First-principles data

compound  symmetry  system  method  remark  result  expt.
cubic perovskite calcium titanium trioxide  -  -  GW (G0W0 from PBE)  -  calculated minimum direct band gap 3.876 eV  CaTiO3 (orthorhombic perovskite, Pnma): smallest direct gap = 3.5 eV (Gamma-Gamma, approximate)
bismuth oxyselenide (Bi₂O₂Se)  I4/mmm  -  PW91  -  calculated minimum direct band gap 1.333 eV  -
AgCuBr₂  P3m1  (0001) plane strained biaxially by +1.5%  GFN1-xTB (tight binding)  -  elastic strain energy 1.849 meV atom⁻¹; ⟨σ∥⟩ (tension positive) 0.719 GPa  -
boron monoarsenide (BAs)  P6₃/mmc  +1% biaxial strain in (0001), no Poisson relaxation  rev-vdW-DF2  -  lowest zone-centre optic mode frequency (negative when imaginary) 26.78 1/cm  -
MgCu2-type SrPd₂  -  constrained to the SrRh₂ lattice  PBEsol+SOC  -  calculated electronic band gap 0.00 eV  -
Pb6S5Se  C2/m  at 4 GPa  TPSS  -  calculated minimum direct band gap 0.184 eV  -
NbMoTe4  P-6m2  -1.5% uniaxial strain along [11-20]  rVV10  -  lattice constant a 3.686 angstrom; lattice constant c 13.93 angstrom; mass per unit volume 7.151 g/cc; average nearest-neighbor distance 2.797 angstrom; d_min(Nb–first shell) 2.823 angstrom; longest center-to-vertex distance in the Nb coordination polyhedron 2.833 angstrom  -
hcp elemental magnesium  P6₃/mmc  -  DFT (PBE)  -  cell volume per atom 22.9 Å^3/atom  volume = 23.79 Å³/atom (diffraction)
Sb₂Se₂Te  -  two-dimensional crystal, strained -0.8% along both in-plane axes  DFT (PBEsol)  -  calculated minimum direct band gap 0.944 eV  -
α-quartz silicon(IV) oxide  P3₁21  pressure: 10 GPa  PET-MAD-S 1.6 (machine-learned potential)  -  cell volume per atom 10.6 Å^3/atom  SiO2 (P3221) at ambient pressure: volume = 12.55 Å³/atom (diffraction)
LiNiGa2  Fm-3m  -  vdW-DF2  -  lowest zone-centre optic mode frequency (negative when imaginary) 142.8 1/cm  -
Li2TaNbO6  P4/mmm  -  SevenNet-l3i5 (machine-learned potential)  -  lowest zone-centre optic mode frequency (negative when imaginary) -234.7 1/cm  -
NbPtNi  Imm2  -  DFT (LDA)  -  lowest zone-centre optic mode frequency (negative when imaginary) 143.6 1/cm  -
ScBi2TiO6  R3  -3% biaxial strain in the (0001) plane  DFT (PBE)  -  cell volume per atom 13.2 Å^3/atom  -
MgSn₂O₅  Cmcm  -  DFT (PBEsol)  -  me* 0.27 m0  -
KGaSe₂  I-42d  (001) plane strained biaxially by +0.8%  RPBE  -  elastic strain energy 1.776 meV atom⁻¹; ⟨σ∥⟩ (tension positive) 0.329 GPa  -
Ga₂AlPAs₂  P3m1  (0001) plane strained biaxially by +1%  DFT (PBE)  -  elastic strain energy 2.184 meV atom⁻¹; ⟨σ∥⟩ (tension positive) 1.516 GPa  -
β-YPS  C2/m  shear strain of +1.12% between the [010] and [100] directions  DFT (r2SCAN)  doubtful: the differences between the cells may be largely numerical noise or rounding  me* 0.52 m0  -
Mo₃S₅Te  -  two-dimensional crystal, strained +2% along both in-plane axes  GFN1-xTB (tight binding)  -  calculated minimum direct band gap 0.996 eV  -
RuVNi₂Si₈  P4/mmm  -  PET-OMat-S (machine-learned potential)  -  bulk modulus B 146 GPa  -
1T-TiSe2  P-3m1  +2% biaxial strain in the (0001) plane  DFT (LDA)  -  mean carrier speed at the Fermi energy 3.937 10⁵ m/s; elastic strain energy 5.920 meV atom⁻¹; ⟨σ∥⟩ (tension positive) 2.781 GPa  -
Sc₂H₃Br₃  R32  -  hybrid DFT (HSE06)  -  calculated electronic band gap 2.98 eV  -
BeS₂  Cccm  (001) plane strained biaxially by +4.5%  DFT (PBEsol)  -  cell volume per atom 21.6 Å^3/atom  -
ZrW₃TiC₅  R3m  (0001) plane strained biaxially by +1.2%  DFT (PBE)  -  density of states within about 0.2 eV of the Fermi energy 0.408 states/eV per atom  -
Sc2ZnSnO6  P-6m2  at 2 GPa  hybrid DFT (HSE06)  -  calculated minimum direct band gap 1.834 eV  -
In₂Ga₂SbBi₃  Pm  (001) plane strained biaxially by -1.2%  DFT (PBEsol)  -  cell volume per atom 26.9 Å^3/atom  -
Al₃PAs₂  Cmc2₁  -  PET-OMat-S (machine-learned potential)  -  elastic-constant Debye temperature TD 424.5 K  -
rock-salt lead monotelluride  -  -  hybrid DFT (HSE06)  -  calculated electronic band gap 1.10 eV  band gap = 0.3 eV (approximate)
B2 TiFe  -  pressure: 8 GPa  WC  -  mean carrier speed at the Fermi energy 4.370 10⁵ m/s; isotropically averaged Drude plasma energy 3.842 eV; direction-averaged resistivity scaling figure of merit (ρ0λ) 19.02 10⁻¹⁶ Ω m²  -
W2Mo2S7Se  Cm  +0.5% uniaxial strain along [001]  PBE+D3(BJ)  -  longest center-to-vertex distance in the S coordination polyhedron 2.417 angstrom; average transverse strain -0.084 %  -
SrCaCu₂O₄  P4/mmm  (110) plane strained biaxially by -1%  PET-OMat-S (machine-learned potential)  -  elastic strain energy 1.978 meV atom⁻¹; ⟨σ∥⟩ (tension positive) -2.526 GPa  -
CdZnSSe  P3m1  -3.6% strain along [0001], no Poisson relaxation  PET-MAD-S 1.6 (machine-learned potential)  -  elastic strain energy 10.97 meV atom⁻¹; uniaxial normal stress (compression negative) -4.098 GPa  -